Computed values

GGA-PBEsol gives the (321) surface plane of IrMo3 [Pm-3n] a WF of 4.4 eV.

r²SCAN+U predicts that YWO4 [Cmmm] has a volume of 13 Å3/atom.

r²SCAN0 gives Al16HgBa7O32 [P1] a volume of 15 Å3/atom.

r2SCAN meta-GGA predicts that double perovskite MoZnSr2O6 [I4/m] has a computed min. direct gap of 2.76 eV.

r²SCAN+rVV10 gives Zn4Se3S [R3m] a flatness of the crystal's equilibrium form of 1, a weighted surface energy of the Wulff shape of 0.569 J m⁻² and a Wulff shape sphericity Ψ of 0.90.

r2SCAN meta-GGA predicts that the (10-1) surface plane of Sc6GeS5 [C2/m] (remark: on (10−1), N next to Sc, H to Ge and Sc) has a kinetic barrier to dissociation of surface-bound NH3 with the r2SCAN meta-GGA of 1.22 eV, a DFT-r2SCAN reaction barrier for NH3 dissociation starting from the free molecule and clean surface of 0.30 eV, a r2SCAN dissociative adsorption energy of NH3 (adjacent fragments) of -0.16 eV and an E_TS for NH3 dissociation in r2SCAN of 0.297 eV.

r²SCAN+rVV10 predicts that Ga3CuZr2 [Cm] (remark: 32% if the elements aren't told apart) has a percentage of total facet area from the dominant form in the equilibrium morphology of 17 %.

r²SCAN+U predicts that a neutral O vacancy in Er2NpO6 [P42/mnm] (O-rich) has an energy of formation of 3.9 eV.

r2SCAN meta-GGA gives CuRuTb [Imma] (remark: 4f levels left out) a computed band gap of 0.0 eV.

r2SCAN meta-GGA predicts that the (211) surface of In32BP31 [P-43m] has an E_surf of 0.9 J m⁻².

HSE06 hybrid DFT gives VMgO3 [Cmcm] a volume of 14 Å3/atom. In experiments on VMgO3 (Cmmm), the volume is 13.88 Å³/atom (diffraction).

r2SCAN meta-GGA predicts that Sc2GeN [P6_3/mmc] has a ρ_calc of 4.78 g/cc, a signed distance to the hull of all other phases (positive above) of 100 meV per atom, a cohesive energy of 5.62 eV/atom and a N(E_F) of 0.27 per eV per atom.

r2SCAN meta-GGA predicts that Rh3ZrGe2 [P6_3/mmc] has a ρ_calc of 9.87 g/cc, a signed distance to the hull of all other phases (positive above) of -7 meV per atom, a cohesive energy of 5.77 eV/atom and a N(E_F) of 0.29 per eV per atom.

r²SCANh gives Al31ScC16Se8S8 [P1] a computed band gap of 2.4 eV.

r²SCAN+rVV10 predicts that SbTe [Fm-3m] has a volume of 31 Å3/atom.

the study of a defect (r²SCAN, against HSE06's band edges) gives a Pt dopant on an Ag site (PtAg) in CdAg2SiS4 [I-42m] an E_f(defect) at E_F = (E_V + E_C)/2 for the most favorable chemical potentials of 1.83 eV.

DFT-LDA gives B1 ThAs a shear modulus of 51 GPa and a Young's modulus (Y) of 133 GPa.

r²SCAN+rVV10 gives the (100) surface plane of tetragonal VPrO4 [I4_1/amd] an E_surf of 0.7 J m⁻².

r2SCAN meta-GGA predicts that α-Pt2Si has a shear modulus of 76 GPa and a Young's modulus (Y) of 205 GPa.

r2SCAN meta-GGA predicts that the (100) surface plane of Mg2Sc6N [Fm-3m] has an E_surf of 1.2 J m⁻².

r²SCAN+rVV10 predicts that the (001) surface plane of ZnLiCsTe2 [I-4m2] has a valence band maximum below the vacuum level of 2.5 eV.

r2SCAN meta-GGA gives SrZrTeO6 [P312] a volume of 15 Å3/atom.

r2SCAN meta-GGA predicts that CuTa [P4/nmm] has a formation enthalpy of 0.1 eV/atom.

GGA-PBEsol gives MnCoAl2 [I4/mmm] a ρ_calc of 5.78 g/cc, a signed distance to the hull of all other phases (positive above) of 100 meV per atom and a N(E_F) of 0.70 per eV per atom.